First-principles data

Calculations on NbTlOBr4 in C2 (external pressure of 4 GPa) with r²SCAN+rVV10 (remark: without LO-TO splitting) yield a highest phonon wavenumber at q = 0 (without LO–TO splitting) of 646 cm⁻¹.
With r2SCAN meta-GGA, we obtain for discandium trisulfide in C2/m (-1.5% [010] uniaxial strain) a static relative permittivity of 18.
With MACE-MPA-0 (machine-learned potential), we obtain for RuCrTiTa in P4mm a frequency of the lowest Γ-point optical mode (negative values denote imaginary frequencies) of 116.4 cm⁻¹.
With HSE06 hybrid DFT, we obtain for RhMgSb in F-43m a compression modulus of 109 GPa.
Calculations on Al3Cu2Ru in P-3m1 with DFT (PBEsol) yield a frequency of the lowest Γ-point optical mode (negative values denote imaginary frequencies) of 120.7 cm⁻¹, a phonon-limited in-plane resistivity ρab at 300 K of 10.47 uOhm cm, a phonon-limited electrical resistivity ρc at 300 K of 12.88 uOhm cm, a λ of 0.248 and an electronic mean free path at T = 300 K of 12.79 nm.
Calculations on β-strontium dibromide with DFT (PBEsol) yield a Poisson's ratio (Hill) of 0.340, a longitudinal sound velocity vl (polycrystalline) of 3.339 km/s, a vt (polycrystal) of 1.645 km/s and a Debye temperature derived from elastic moduli of 172.2 K.
With r2SCAN meta-GGA, we obtain for Sn2ZnY in P4/nmm (-1% isotropic strain within the (001) plane) a relative change in the (001) interplanar spacing of 1.014 %.
Calculations on Cu2BeGeSeS3 in Cm with r²SCAN+rVV10 yield an average electron effective mass of 0.35 m_e.
With r2SCAN meta-GGA, we obtain for Nb3Fe in C2/m a near-Fermi-level density of states (DOS, window half-width ≈ 0.4 eV) of 1.029 states/eV per atom, a spin polarization near EF of -4.73 % and a largest atomic spin magnetic moment of 2.327 Bohr magnetons.
Calculations on Au3RhHf2 in P4mm with DFT (PBEsol) yield an E_f of -0.7 eV per atom.
Calculations on Ni7Co in Fm-3m with WC yield a net spin moment of 0.7 μB/atom.
Calculations on BiSbNb2O8 in Cm with DFT (PBEsol) (remark: doubtful: the cell and its end members may not have kept one structure) yield a ΔE_mix vs. Cmc21 BiNbO4 and Cmc21 SbNbO4 of 6.565 meV atom⁻¹.
Calculations on ZnCu2I4 in I-42m with GFN1-xTB (tight binding) yield an average electron effective mass of 0.42 m_e.
With MN12-SX, we obtain for Bi2Mg2Sr in I4/mmm (-1% isotropic strain within the (001) plane) a calculated lowest direct band-gap energy E_dir of 1.051 eV.
Calculations on niobium hemicarbide in P-3m1 with r2SCAN meta-GGA (remark: without LO-TO splitting) yield a highest phonon wavenumber at q = 0 (without LO–TO splitting) of 614 cm⁻¹.
Calculations on nickel diphosphide in Pnnm with DFT (PBEsol) yield a mean atomic volume of 13 Å³ per atom. When NiP2 (C2/c) is measured, the volume is 14.59 Å³/atom (diffraction).